DFT results

Calculations on BaMg2As2 (Pnma) with r2SCAN+rVV10 yield an average volume per atom of 26.0 A^3/atom. With r²SCAN, we obtain for MnPd6Cu2 (C2/m, No. 12) an average volume per atom of 14.2 A^3/atom. Calculations on Cs3NaTh2Se6 (C2/m, No. 12) with r2SCAN+rVV10 yield an average volume per atom of 34.5 A^3/atom. With r²SCAN, we obtain for Ba2Ga5Sn3 (P-4m2) an average volume per atom of 26.5 A^3/atom. Calculations on Sr2Zn3 (Immm, No. 71) with r²SCAN yield an average volume per atom of 26.3 A^3/atom. Calculations on C2H5N3NaO4PS (P-1, No. 2) with r2SCAN+rVV10 yield an average volume per atom of 11.1 A^3/atom. Experiment gives C2H5N3NaO4PS (P-1) a volume of 12.25 Å³/atom (diffraction). Calculations on Ti3Au4Al (I4/mmm) with r²SCAN yield an average volume per atom of 16.8 A^3/atom. Calculations on Y3Ni2Cu4 (C2/m) with r²SCAN yield an average volume per atom of 17.8 A^3/atom.